Calculated properties

Task: estimate the r2SCAN+SOC result for Ti₂Ag (I4/mmm) (remark: doubtful: it includes the strain energy of another functional's geometry).
Answer: ΔHf -0.1 eV per atom
Experimentally, it has a formation enthalpy of -6.901 kJ/mol (powder, direct synthesis calorimetry).

Q: What does r2SCAN give for the neutral C vacancy (V_C) (site 3 of 4) in ordered Ta₀.₅Nb₀.₅C (P2/m) (24-atom supercell)?
A: The near-Fermi-level density of states (DOS, window half-width ≈ 0.4 eV) is 0.335 states/eV per atom.

Q: What does HSE06 give for the (10-10) PdNiF₆ surface (R-3) (4.3 Å slab)?
A: The net spin moment is 0.4 μB per atom.

Task: estimate the PBEsol result for Cs₂NbCl₄I₂ (I4/mmm).
Answer: ΔHf -1.5 eV per atom